DFT results

* orthorhombic La3In5 (space group Cmcm), indium-site tin (site 3 of 3), substitution level 1/20: OFR2 density of states within about 0.4 eV of the Fermi level 0.700 states/eV per atom
* Fe4Pd4Ni5, thin (100)-oriented layer, ~9 Å thick, indexed on the ordered crystal's axes: DFT (PBEsol) magnetic moment 1.30 μB/atom
* wolframite-type GaTaO4 (space group P2/c), Cr substituting for Ta, 1 in 8: r²SCAN50 theoretical widest gap near the Fermi level 5.900 eV, theoretical gap between filled and empty levels 5.900 eV, net spin moment of the cell 1 μB, largest spin moment on one atom 1.066 μB [experiment: undoped GaTaO4 (P2/c): band gap = 4.61 eV (powder, diffuse reflectance)]
* orthorhombic ZrRuCoAl (space group Imm2): r2SCAN meta-GGA volume 14.5 Å³/atom
* rhombohedral Co4Ni2Al9 (space group R3): DFT (PBEsol) formation energy -0.52 eV/atom
* Ni3Sb (space group I4/mmm), (100) surface, 5.5 Å film: HISS (remark: doubtful: it includes the strain energy of another functional's geometry) surface energy 1.84 J/m2
* Ni6Ag2SnPb11 (space group Pm): HSE06 hybrid DFT formation energy 0.06 eV/atom
* trigonal FrAg3S2 (space group P-3m1), neutral sulfur-site vacancy, 36-atom cell, chemical potentials of the pure elements: DFT (PBEsol) formation energy 2.20 eV
* tetragonal SrMg6Al2 (space group P4/mmm), neutral aluminum-site vacancy, 72-atom cell, chemical potentials of the pure elements: r²SCAN+rVV10 formation energy 0.73 eV
* monoclinic V2MoS6 (space group C2/m): vdW-DF2 density of states within about 0.2 eV of the Fermi level 0.414 states/eV per atom
* monoclinic Y2Fe2CSn2 (space group C2/m): DFT (PBEsol) bulk modulus 105 GPa
* hexagonal Ti4AlSiC2 (space group P-6m2), titanium-site hafnium (site 1 of 2), substitution level 1/16: r2SCAN meta-GGA density of states within about 0.4 eV of the Fermi level 0.378 states/eV per atom
* WRu2Pt (space group Cmcm): DFT (PBEsol) transverse speed of sound in a polycrystal 3.384 km/s, elastic Debye temperature 462.9 K
* tetragonal La2IrAu3Al4 (space group P-4m2), neutral iridium on the aluminum site (site 1 of 3), calculated in a cell of 30 atoms: r2SCAN meta-GGA mean outward shift of the defect site's first shell of neighbours 0.120 Å, largest shift of a host atom 0.140 Å
* hexagonal SrPd2Ga (space group P63/mmc), (10-10) slab, film 3.8 angstroms in thickness: SOGGA theoretical band gap 0.00 eV
* orthorhombic Sr3SiCl2 (space group Immm): PET-MAD-S 1.6 (machine-learned potential) shear modulus (Hill average) 16.90 GPa, Young's modulus (Hill average) 41.87 GPa, Poisson's ratio (Hill average) 0.239, longitudinal speed of sound in a polycrystal 3.931 km/s, transverse speed of sound in a polycrystal 2.303 km/s, elastic Debye temperature 240.9 K